First-principles data

In the lab, unstrained Ca2Si (Pnma) shows a band gap of 0.9 eV (298 K, from conductivity slope or optical absorption edge, not stated which). Calculations on cubic dicalcium silicide (+4.5% uniaxial strain along [001], other dimensions held) with M05 yield a computed bandgap of 1.6 eV. Calculations on Pb2 S2 Se2 Ti1 (Fmm2) with HSE06 hybrid DFT yield a computed bandgap of 2.2 eV. Calculations on Al1 In2 N5 Sc2 (R3m) with r2SCAN meta-GGA yield a computed bandgap of 1.4 eV. Calculations on Hg1 Te2 Zn1 (P4̄m2) with DFT-LDA (remark: doubtful: the gap is so narrow that the bands may be crossed or inverted) yield a computed bandgap of 0.0 eV. Calculations on HfTi5W2Zn4 (I4/mmm) with DFT-LDA yield a computed bandgap of 0.0 eV. With DD-RSH-CAM, we obtain for orthorhombic cadmium stannate a computed bandgap of 3.1 eV. Calculations on Be1 Bi2 Cs4 (R3̄m) with r²SCAN0 yield a computed bandgap of 2.0 eV. With rVV10, we obtain for HfS2Br2 (P-1) a computed bandgap of 1.6 eV. Calculations on Al1 Sr2 Zn3 (Cm) with HSE06 hybrid DFT yield a computed bandgap of 0.0 eV. In experiments on NbAl3 (phase not stated), the band gap is 0 eV (metallic, no gap). With PBEsol+DMFT, we obtain for D022 NbAl3 (I4/mmm) a computed bandgap of 0.0 eV. As measured, Ga0.25Al0.75As (alloy, F-43m) has a band gap of 2.0 eV (300 K, indirect, Schottky barrier photoresponse). With HSE06 hybrid DFT, we obtain for Al3 As4 Ga1 (R3m) a computed bandgap of 2.1 eV. With HSE06 hybrid DFT, we obtain for Cd1 Pb1 S3 Sn1 (P3m1) a computed bandgap of 0.8 eV. Calculations on Ba1 Ga1 O1 P1 (P3m1) with ωB97X yield a computed bandgap of 6.8 eV. In the lab, unstrained GaAs0.6P0.4 (alloy, F-43m) shows a band gap of 1.91 eV (300 K). Calculations on As3 Ga5 P2 (I4̄m2) (on the lattice of In5P2As3) with WC yield a computed bandgap of 0.0 eV. Calculations on Ta2WSnTe8 (P3m1) with HSE06 hybrid DFT yield a computed bandgap of 0.0 eV. With HSE06 hybrid DFT, we obtain for Ge1 Ni2 Sc2 (Immm) (+1% biaxial strain in the (010) plane) a computed bandgap of 0.0 eV. With OFR2, we obtain for Mg4RhCu (I422) (+6.75% shear strain between [110] and [001]) a computed bandgap of 0.0 eV. Calculations on Ba1 Be1 Ca1 Sb2 (Cmc2₁) (at 2 GPa) with r²SCANh+SOC yield a computed bandgap of 0.6 eV. In the lab, V2O5 (Pmmn) shows an optical gap of 2.31 eV (powder, diffuse reflectance). With HSE06 hybrid DFT, we obtain for alpha-vanadium pentoxide (Pmmn) a computed bandgap of 3.4 eV. With DSH, we obtain for Cl8 Ge3 Si1 (Pm) a computed bandgap of 3.7 eV. With HSE06 hybrid DFT, we obtain for Si4 Sn1 (Imma) (on the lattice of GeSi4) a computed bandgap of 0.0 eV. Calculations on cristobalite-type PNO (I2₁2₁2₁) (+1.6% uniaxial strain along [100], other dimensions held) with LMBJ yield a computed bandgap of 7.0 eV. Calculations on Al6 As5 Ga1 Sb2 (R3m) with SCAN+rVV10 yield a computed bandgap of 0.4 eV. With mBEEF, we obtain for Au1 Bi1 Cs1 Rb1 (Ama2) a computed bandgap of 1.0 eV. Calculations on Cu1 Ga1 Ir2 (Fm3̄m) (on the lattice of Ir2CuAl) with r²SCAN+D3(BJ) yield a computed bandgap of 0.0 eV. With vdW-DF2, we obtain for Hg3 La2 Sr1 (P4/mmm) (+3% shear strain between [100] and [001]) a computed bandgap of 0.0 eV. With HSE06 hybrid DFT, we obtain for Hg1 Li2 S3 Se1 Si1 (Cm) a computed bandgap of 2.6 eV. Calculations on Sc4P3S (Pm-3m) with r2SCAN meta-GGA yield a computed bandgap of 0.0 eV. With HSE06 hybrid DFT, we obtain for Al3 As5 B2 (Imm2) (on the lattice of Al3B2P5) a computed bandgap of 0.8 eV. Calculations on Cd4 S3 Se1 (Cm) with r²SCAN+D3(BJ) yield a computed bandgap of 1.4 eV. With MS-PBEl, we obtain for Ni1 Si3 Sr2 (Pmm2) a computed bandgap of 0.0 eV. Calculations on Al1 In1 P1 Sb1 (Pmm2) (on the lattice of InAlAsSb) with r2SCAN meta-GGA yield a computed bandgap of 0.5 eV.